[rVV10] Ti2Nb2SeS (#74) (remark: without LO-TO splitting): ω_max(Γ) = 312 cm^-1
[PET-OMat-S (machine-learned potential)] Pt4Pd3Si (#139), strained +1.12% in shear between [110] and [001] (remark: without LO-TO splitting): ω_max(Γ) = 241 cm^-1
[PET-OMAD-S (machine-learned potential)] Rb3TeF (#221), (001) biaxial strain, ε = +2% (remark: without LO-TO splitting): ω_max(Γ) = 194 cm^-1
[DFT-PBEsol] Ta2W2Ir (I4/mmm) (remark: without LO-TO splitting): ω_max(Γ) = 192 cm^-1
[DFT-PBEsol] B2CS (#122) (remark: without LO-TO splitting): ω_max(Γ) = 1019 cm^-1
[DFT-r2SCAN] HfRhPdSn (#216) (remark: without LO-TO splitting): ω_max(Γ) = 154 cm^-1
[DFT-PBEsol] BaSiO3 (R-3m), +2.4% biaxial strain in the (11-20) plane, other dimensions held (remark: without LO-TO splitting): ω_max(Γ) = 751 cm^-1
[DFT-PBEsol] MgCdSe2 (#115), using the MgCdS2 cell parameters (remark: without LO-TO splitting): ω_max(Γ) = 355 cm^-1
[DFT-PBEsol] CdSiO3 (#148) (remark: without LO-TO splitting): ω_max(Γ) = 758 cm^-1
[DFT-PBEsol] rutile-type ZrO2 (remark: without LO-TO splitting): ω_max(Γ) = 769 cm^-1 [measured: ZrO2 (monoclinic, P21/c): highest zone-centre phonon 753 cm⁻¹ (powder, Raman spectroscopy)]
[PET-OMAD-S+D3(BJ) (machine-learned potential)] Ga4Se3S (#8) (remark: without LO-TO splitting): ω_max(Γ) = 326 cm^-1 [measured: Ga4Se3S (alloy, P-6m2): highest zone-centre phonon 324.9 cm⁻¹ (300 K, Raman scattering)]
[PET-MAD-S 1.6 (machine-learned potential)] RaBaSe2 (R-3m), on the lattice of RaSrSe2 (remark: without LO-TO splitting): ω_max(Γ) = 152 cm^-1
[PET-OMAD-S (machine-learned potential)] Mg3BN3 (#123), +1% strain applied along the [001] axis (remark: without LO-TO splitting): ω_max(Γ) = 1730 cm^-1
[SevenNet-l3i5 (machine-learned potential)] LiIrO2 (#164) (remark: without LO-TO splitting): ω_max(Γ) = 528 cm^-1
[DFT-PBEsol] AlBAsSb (#160) (remark: without LO-TO splitting): ω_max(Γ) = 538 cm^-1
[DFT-PBEsol] Nb6C2ON3 (#8), (001) biaxial strain, ε = +2.4% (remark: without LO-TO splitting): ω_max(Γ) = 693 cm^-1
[DFT-r2SCAN] Rb2LiMoF6 (#225), using the K2LiMoF6 cell parameters (remark: without LO-TO splitting): ω_max(Γ) = 549 cm^-1
[PET-OMAD-S (machine-learned potential)] Ca2AuBi (#225) (remark: without LO-TO splitting): ω_max(Γ) = 177 cm^-1
[SevenNet-l3i5 (machine-learned potential)] Ge2Sn4Se5Te (#156), (11-20) biaxial strain, ε = -0.5% (remark: without LO-TO splitting): ω_max(Γ) = 176 cm^-1
[rVV10] RuO4 (#15), pressure: 1.5 GPa (remark: without LO-TO splitting): ω_max(Γ) = 936 cm^-1
[MACE-MPA-0 (machine-learned potential)] Lu4PAsBiSb (P2/m) (remark: without LO-TO splitting): ω_max(Γ) = 256 cm^-1
[DFT-PBEsol] CaCd2Zn2Te5 (#160), +0.75% strain applied along the [0001] axis (remark: without LO-TO splitting): ω_max(Γ) = 228 cm^-1
[DFT-PBEsol] NaLi2BiBr6 (#148), +2.25% biaxial (0001) strain at constant perpendicular cell length (remark: without LO-TO splitting): ω_max(Γ) = 246 cm^-1
[DFT-r2SCAN] Mg2CdHg4S7 (R3m) (remark: without LO-TO splitting): ω_max(Γ) = 381 cm^-1
[PET-MAD-S 1.6 (machine-learned potential)] Pb4Cd2Se5Te (P-3m1) (remark: without LO-TO splitting): ω_max(Γ) = 155 cm^-1
[DFT-PBEsol] V2Pd (P4/nmm), at 2 GPa (remark: without LO-TO splitting): ω_max(Γ) = 336 cm^-1
[MACE-MPA-0 (machine-learned potential)] CuAuSn (I4/mmm), +4.5% uniaxial strain along [110], other dimensions held (remark: without LO-TO splitting): ω_max(Γ) = 152 cm^-1
[DFT-HSE06] SrCa2F6 (#162), (0001) biaxial strain, ε = -0.8% (remark: without LO-TO splitting): ω_max(Γ) = 389 cm^-1
[DFT-PBEsol] Mg3AgCu2 (#123) (remark: without LO-TO splitting): ω_max(Γ) = 283 cm^-1
[DFT-r2SCAN] tetragonal zircon BiVO4 (#141), (001) biaxial strain, ε = +0.75% (remark: without LO-TO splitting): ω_max(Γ) = 870 cm^-1 [measured: unstrained BiVO4 (I41/amd): highest zone-centre phonon 858 cm⁻¹ (Raman)]
[DFT-r2SCAN] CaZn2SO6 (R-3) (remark: without LO-TO splitting): ω_max(Γ) = 733 cm^-1
[DFT-r2SCAN] FeSi-type RuGe, (111) biaxial strain, ε = +1.5% (remark: without LO-TO splitting): ω_max(Γ) = 298 cm^-1